ordered Sn0.75Ge0.25S0.25Se1.75, two-dimensional structure, in-plane εxx = εyy = +1% | PBEsol | mean NN distance 2.619 angstrom | separation of the outermost nuclei along the surface normal 3.272 angstrom | shortest S–X distance (X in the first shell) 2.418 angstrom | longest S–neighbour distance in the first coordination sphere 2.605 angstrom
RbTe2Se6 (R-3m), P = 3 GPa | r2SCAN | volume 32 A^3/atom
marcasite-type OsAs2 | LDA | bulk elastic modulus 192 GPa
ordered Zr0.5Ti0.5O2 (P-4m2), P = 6 GPa | HSE06 | calculated min. direct gap 3.992 eV [measured: Zr0.5Ti0.5O2 (alloy, Pbcn) at ambient pressure: band gap = 3.65 eV (diffuse reflectance at room temperature)]
ordered Si2.5Ge0.5N4 (Pm), (100) in-plane biaxial strain of -0.8% | AM05 | calculated Eg 4.0 eV
GeHfO4 (Cmmm) | PBEsol | conduction-band effective mass 0.33 m_e
PtMnAs (P-62m), ferromagnetic | PBE | a-axis lattice constant 6.668 angstrom | lattice parameter c 3.806 angstrom | density 11.05 g cm⁻³ | mean NN distance 2.557 angstrom
L12 LaPd3 (Pm-3m), -1% biaxial strain in the (001) plane | PET-MAD-S 1.6 (machine-learned potential) | elastic strain energy 2.034 meV/atom | average in-plane stress (tensile positive) -1.789 GPa
24R-SiC (R3m), P = 16 GPa | PBE | ΔV/V0 -6.401 %
Sr3Hf2SnO9 (P-3m1), +1.6% biaxial strain in the (0001) plane | PET-OMAD-S (machine-learned potential) | volume 14 A^3/atom
ordered AgCl0.8Br0.2 (I4/mmm) | PBE | conduction-band effective mass 0.26 m_e
w-BN | PBEsol | volume 6 A^3/atom [measured: BN (F-43m): volume = 5.91 Å³/atom (diffraction)]
Al3AuCo (P3m1), ε_[0001] = -2%, uniaxial | LDA | DOS near EF (about ±0.2 eV) 0.235 states/eV per atom | elastic strain energy 5.118 meV/atom | axial stress under uniaxial loading (tensile positive) -5.574 GPa
monoclinic WNiO4, ferromagnetic | LDA | largest atomic spin magnetic moment 1.522 μB [measured: WNiO4 (P2/c): ordered moment = 2.25 μB (single crystal, for Ni, single-crystal neutron diffraction)]
WGeSi (Cm) | LDA | DOS near EF (about ±0.4 eV) 0.203 states/eV per atom
ZnCdSnO3 (Imm2) | revPBE | DOS near EF (about ±0.2 eV) 0.125 states/eV per atom
β-GaNaO2 | GLLB-SC | calculated Eg 6.0 eV
Ag2InGaTe4 (Fmm2) | LDA | longest In–neighbour distance in the first coordination sphere 2.809 angstrom
GeSiO4 (P321), P321 order with 25% unlike pairs | r2SCAN | volume 17 A^3/atom
MgAu2 (I4/mmm) | MACE-MPA-0 (machine-learned potential) | modulus of rigidity (Hill average) 25.41 GPa | modulus of elasticity (Hill average) 69.94 GPa | elastic modulus C11 97.72 GPa | elastic modulus C12 84.95 GPa | elastic modulus C13 87.79 GPa | elastic modulus C33 156.4 GPa
hcp Y (P63/mmc) | WC | DOS near EF (about ±0.2 eV) 1.954 states/eV per atom | mean Fermi speed 2.748 10⁵ m/s
GaSBr (Pmmn) | PBE | reciprocal of the direction-averaged inverse hole effective mass 0.700 m_e
NaCl-type GaP | PBE+D3 | DOS near EF (about ±0.2 eV) 0.530 states/eV per atom | mean Fermi speed 8.210 10⁵ m/s
TiMnCsF6 (Imma) | PBE+U | a-axis lattice constant 7.642 angstrom | b lattice parameter 7.736 angstrom | lattice parameter c 10.81 angstrom
CdZn3O4 (Cm) | PBE+D3(BJ) | reciprocal of the direction-averaged inverse hole effective mass 0.312 m_e
SnMoS2Se2 (P3m1), +1.6% biaxial strain in the (0001) plane | optB86b-vdW | DOS near EF (about ±0.2 eV) 0.236 states/eV per atom
TaGeSi (I4mm), (001) in-plane biaxial strain of +1.5%, no out-of-plane cell relaxation | PBEsol | DOS near EF (about ±0.2 eV) 0.299 states/eV per atom | mean Fermi speed 7.471 10⁵ m/s
CoMnS (F-43m) | SevenNet-l3i5 (machine-learned potential) | volume 13 A^3/atom
W | r2SCAN | volume 16 A^3/atom [measured: volume = 15.85 Å³/atom (298 K, diffraction)]
Sn3CoCsO8 (Cm) | PBE+U | E_form -1.9 eV per atom
WMoS3Se (P3m1) | PBE+D3(BJ) (remark: without LO-TO splitting) | ω_max(Γ) 442 cm^-1
Sr2MgTeO6 (P4/mmm), P = 2 GPa | LDA | calculated Eg 0.0 eV